- TeSe₅(100) surface in C2, 10.5 Å thick layer: PBE0@PBE calculated bandgap 2.0 eV
- Ac, (110) thin film, approximately 10 Å thick: DFT-r2SCAN calculated bandgap 0.0 eV
- PdSeO₃ in P2₁/m, isolated sheet, 2 layers thick: DFT (LDA) calculated bandgap 1.0 eV [experiment: PdSeO3 (P21/m): optical gap 2.71 eV (nanostructure, 2 layers, UV-vis absorption)]
- Mg₂GeSiN₄ in Pc: PBE0@PBE calculated bandgap 5.5 eV